Computed values

Calculations on O6PaTl2U in Fm-3m with r2SCAN+U yield a frequency of the highest optical mode at q = 0 neglecting LO–TO splitting of 791 cm⁻¹.

With r2SCAN+rVV10, we obtain for Sr2ZnO2I2 in Cmce a calculated density of 5.33 g/cm3, an energy relative to competing phases of 16 meV per atom and a cohesive energy of the solid of 4.23 eV atom⁻¹.

Calculations on F3H4NS in P-1 with r2SCAN+D4 yield a calculated density of 2.08 g/cm3 and an energy relative to competing phases of 193 meV per atom.

With r2SCAN+D4, we obtain for OS8 in Cmc21 a mean atomic volume of 25 Å³ per atom. Experimentally, OS8 (Pca21) has a volume of 23.66 Å³/atom (diffraction).

With r2SCAN+rVV10, we obtain for Br9Cs3Mo2 in R3m a ΔE_f of -1.4 eV atom⁻¹.

Calculations on Be4C3Ta in P63/mmc with r2SCAN yield a calculated density of 6.68 g/cm3, a cohesive energy of the solid of 6.09 eV atom⁻¹ and a D(E_F) of 0.208 per eV per atom.

With r2SCAN, we obtain for AlEuN3Si in P21 a magnetic moment of 1.2 μB per atom.

Calculations on Mn2NiO6Re in R3 with r2SCAN+U yield a magnetic moment of 0.9 μB per atom.

Calculations on B2Mn3O12Si3 in Ia-3d with r2SCAN+U yield an incompressibility of 207 GPa.

Calculations on ClF2Mn in P4/mmm with r2SCAN yield a mean atomic volume of 17 Å³ per atom.

With an optimally tuned hybrid (PBE-based), we obtain for monoclinic NaSbS2 in C2/c a tuned fraction of short-range exact exchange of 26.8 % and a spread of the WF selected for tuning of 1.99 Å².

Calculations on (H3O)Cl·H2O in Cm with r2SCAN+rVV10 yield a calculated density of 1.62 g/cm3 and a cohesive energy of the solid of 3.35 eV atom⁻¹. When HCl(H2O)2 (solid, P21/c) is measured, the density is 1.46 g/cm³.